Simulation summary

(11-20)-oriented trigonal MnZnS2 surface [P3m1], 5.8 Å film
functional: HSE06
remark: not the ground state
largest atomic spin magnetic moment: 4.486 μB

C15 HfZn2 [Fd-3m], neutral missing hafnium atom (v_Hf), 24-atom cell, Zn-rich
functional: PET-OMAD-S (machine-learned potential)
formation enthalpy: 1.32 eV

(11-20)-oriented rhombohedral CaInAlO4 surface [R3m], 8.5 Å film
functional: PBEsol
average nearest-neighbor distance: 1.970 Å
film thickness (nucleus to nucleus): 7.483 Å
smallest interatomic separation: 1.769 Å

tetragonal K2PtCl4 [P4/mmm], neutral missing platinum atom (v_Pt), 28-atom cell
functional: PBEsol
computed largest Eg near the Fermi energy: 1.956 eV
computed E_gap (HOMO-LUMO): 0.000 eV

rhombohedral Ca3SiO5 [R3m], nitrogen incorporated on the oxygen sublattice (N_O) (site 1 of 9), 1 in 15
functional: HSE06
computed largest Eg near the Fermi energy: 3.455 eV
computed E_gap (HOMO-LUMO): 1.187 eV
total spin moment per cell: 1 μB
largest atomic spin magnetic moment: 0.553 μB

hexagonal InTe [P63/mmc], two-dimensional (2D) nanosheet, 2 layers
functional: r2SCAN+rVV10
VBM depth below vacuum: 5.33 eV

GaSe [P63/mmc], (10-10) surface, 9.9 Å film
functional: PBE
surface energy: 0.28 J/m^2

orthorhombic LaYAl2O6 [Imm2]
functional: LAK
computed largest Eg near the Fermi energy: 4.817 eV
computed E_gap (HOMO-LUMO): 4.817 eV

monoclinic ordered Sb2Se1.5Te1.5 [Pm]
functional: PBE+D3(BJ)
average interlayer distance d: 12.30 Å

tetragonal LaFe2Si2 [I4/mmm]
functional: PBE
formation energy from the elements: -0.62 eV per atom

monoclinic BiInSb4Te9 [Cm], two-dimensional (2D) nanosheet, 1 layer
functional: PBE+D3(BJ)
average nearest-neighbor distance: 2.999 Å
thickness between the outermost atoms: 7.452 Å
a-axis length: 4.255 Å
cell length b: 22.06 Å

(10-10)-oriented rhombohedral MgAg surface [R-3m], 6.0 Å film
functional: PBE
remark: doubtful
average DOS within approximately ±0.2 eV of the Fermi level: 0.391 states/eV per atom

monoclinic Li3Al2GaO6 [C2/m]
functional: HSE06@PBE
computed energy band gap: 7.04 eV

(1 1 0)-oriented tetragonal HfTa2C3 surface [I4/mmm], 4.5 Å film
functional: PET-OMAD-S (machine-learned potential)
surface energy: 1.83 J/m^2

(0 1 0)-oriented monoclinic CrF2 surface [P21/c], 9.3 Å film
functional: HSE06
conduction band minimum below the vacuum level: 3.22 eV

trigonal ordered K1.5Na0.5TeO4 [P-3m1]
functional: r2SCAN+rVV10
me*: 0.55 m_0

(1 0 0)-oriented orthorhombic Ga2AlAs3 surface [Imm2], 4.1 Å film
functional: PBE
conduction band minimum below the vacuum level: 3.64 eV

Ca2NI [R-3m]
functional: HSE06@PBE
computed largest Eg near the Fermi energy: 3.479 eV
computed E_gap (HOMO-LUMO): 3.479 eV

monoclinic ordered Mg0.5Zn0.5Te0.875Se0.125 [Pm]
functional: PBE
volume per atom: 31.2 Å³ per atom

orthorhombic ordered W0.25Mo0.75Se2 [Pmm2], neutral tungsten self-interstitial (W_i), 24-atom cell, from the pure elements
functional: PBE+D3(BJ)
formation enthalpy: 3.98 eV

(1 0 0)-oriented rutile WO2 surface [P42/mnm], 7.5 Å film
functional: PBE
average nearest-neighbor distance: 1.948 Å
film thickness (nucleus to nucleus): 7.595 Å
smallest interatomic separation: 1.897 Å

orthorhombic GeS [Pnma], sheet, 4 layers
functional: HSE06@PBE
computed direct band gap: 2.108 eV
expt.: bulk GeS (Pnma): smallest direct gap = 1.6 eV (single crystal, room-temperature absorption)

trigonal SnSi2Ge3 [P3m1]
functional: r2SCAN
computed energy band gap: 0.00 eV

cubic ThSc3As4 [Pm-3m], tin incorporated on the arsenic sublattice (Sn_As) (next to 6 Sc), 6.25% Sn
functional: r2SCAN
a-axis length: 5.703 Å
avg. dopant–NN distance (6 neighbors): 2.936 Å
relative change in mean atomic volume: 1.233 %